Within r2SCAN, Zr₂VSi (P4/n) is found to have a total magnetic moment per atom of 0.0 μ_B/atom.
vanadium pentoxide (V₂O₅) (P2₁/m) was studied in r2SCAN+U+rVV10, where its cell volume per atom equals 12 Å³/atom. Experiment gives V2O5 (Pmmn) a volume of 12.65 Å³/atom (diffraction).
ScMgNi5 (P1) was studied in r2SCAN (remark: the magnetic order is undecided), where its total magnetic moment per atom equals 0.2 μ_B/atom.
YCuO3 (Pnma) was studied in a test of r2SCAN+U's magnetic order (no splitting calculated) (remark: not an altermagnet), where its average altermagnetic spin splitting (HSE06) equals 0.000 eV.
Within rev-vdW-DF2, HgSb₂S (R3m) is found to have a theoretical VBM–CBM gap of 0.1 eV.
Heusler Co2FeGe (Fm-3m) was studied in r2SCAN, where its shear modulus equals 102 GPa and its Young's modulus (Y) equals 265 GPa.
The (10-11) surface of NaBaP (P63/mmc) was studied in r2SCAN (remark: may be polar), where its surface formation energy equals 0.7 J/m².
Within r2SCAN+U, NiPd₂O₅ (P2₁/c) is found to have a mass per unit volume of 7.03 g/cm^3 and an E_compound − E_competing phases of 35 meV atom⁻¹.
AlNb2N3 (P63/mmc) was studied in r2SCAN, where its B_0 equals 316 GPa.
Nb₄Mn₃Ge (Im3̄m) (non-spin-polarized) was studied in r2SCAN, where its mass per unit volume equals 8.56 g/cm^3, its atomisation energy per atom equals 4.79 eV per atom and its D(E_F) equals 1.248 per eV per atom.
Within r2SCAN, Cu₄HfO₄ (P1̄) is found to have a cell volume per atom of 12 Å³/atom.
Within r2SCAN+rVV10, Hg₃Cd₄Te₆I₂ (P3m1) is found to have a B_0 of 28 GPa.
Fe2TiAl (Fm-3m) was studied in PBEsol, where its formation energy per atom equals -0.5 eV per atom.
CuCdO₂ (I4/mcm) was studied in r2SCAN+U, where its highest magnetic moment on any atom equals 0.58 μB, its magnetic polarization J equals 0.00 T and its energy gain of the FM state over the most stable alternative spin configuration equals -167 meV per magnetic atom.
ordered In₀.₇₅Al₀.₂₅Bi (P4̄3m) was studied in r2SCAN+rVV10, where its total magnetic moment per atom equals 0.0 μ_B/atom.
Rb3Fe2GaO6 (P21) was studied in r2SCAN, where its B_0 equals 62 GPa.
Within r2SCAN, Mg₃NbO₅ (P1) is found to have a mass per unit volume of 4.37 g/cm^3, an E_compound − E_competing phases of 53 meV atom⁻¹ and an atomisation energy per atom of 5.75 eV per atom.
Within r2SCAN+rVV10, Y₃S₅ (P2) is found to have a mass per unit volume of 4.12 g/cm^3, an E_compound − E_competing phases of 77 meV atom⁻¹, an atomisation energy per atom of 5.76 eV per atom and a D(E_F) of 0.04 per eV per atom.
Within r2SCAN+rVV10, K₃Ni₂SbO₆ (C2/m) is found to have a formation energy per atom of -1.6 eV per atom.
Within r2SCAN, CoPd3Zn4 (I4/mmm) is found to have a shear modulus of 56 GPa and a Young's modulus (Y) of 149 GPa.
Within r2SCAN, Ba₂Sr₂MnFeWSbO₁₂ (P4₂) is found to have a formation energy per atom of -2.5 eV per atom.
Within PBEsol, Nb₂PdSn₂ (C2/m) is found to have a total magnetic moment per atom of 0.0 μ_B/atom.
Within r2SCAN, BC₆N (R3m) is found to have a cell volume per atom of 6 Å³/atom.
Within r2SCAN+rVV10, SrAgSb (P6₃/mmc) is found to have a mass per unit volume of 6.27 g/cm^3, an E_compound − E_competing phases of -96 meV atom⁻¹ and an atomisation energy per atom of 3.51 eV per atom.
Within r2SCAN, Co3Ga (P63/mmc) is found to have a cell volume per atom of 11 Å³/atom.
Within r2SCAN, ordered K₀.₇₅Na₀.₂₅Ge₀.₅Si₀.₅ (Pnma) is found to have a formation energy per atom of -0.2 eV per atom.
Within r2SCAN, Ni3AlSn (Pm) is found to have a mass per unit volume of 7.93 g/cm^3, an E_compound − E_competing phases of 40 meV atom⁻¹, an atomisation energy per atom of 4.52 eV per atom and a D(E_F) of 0.53 per eV per atom.
W4CrCo6Si (R-3m) was studied in PBEsol, where its B_0 equals 317 GPa.
Within r2SCAN, CoRu3 (P-3m1) (remark: the magnetic order is undecided) is found to have a highest magnetic moment on any atom of 2.00 μB, a magnetic polarization J of 0.41 T, a magnitude of the spin polarisation P at the Fermi energy of 23 % and an energy gain of the FM state over the most stable alternative spin configuration of 0.0 meV per magnetic atom.
Within HSE06, LiFeMoO₄Cl (P2₁/m) is found to have a cell volume per atom of 15 Å³/atom. Experiment gives it a volume of 15.05 Å³/atom (diffraction).
Within r2SCAN, NbWCo2 (R3m) (remark: the magnetic order is undecided) is found to have a total magnetic moment per atom of 0.0 μ_B/atom.
Within r2SCAN, the (12̄0) facet of Ag₃NiPd₆Se₈ (P1) is found to have a surface formation energy of 0.8 J/m².